Calculated properties

ordered Si$_{0.75}$Ge$_{0.25}$C in Pm-3m by r²SCAN+rVV10 -> volume per atom 8.7 Å³/atom
AlCu in R-3m by EAM (force field) -> volume per atom 13.0 Å³/atom [lab value: AlCu (C2/m): volume = 14.03 Å³/atom (diffraction)]
Li10PNCl4 in Pm by DFT (PBE) -> volume per atom 16.2 Å³/atom
CrSb$_{2}$ in Pnnm by DFT (PBEsol) -> volume per atom 21.4 Å³/atom [lab value: volume = 22.59 Å³/atom (diffraction)]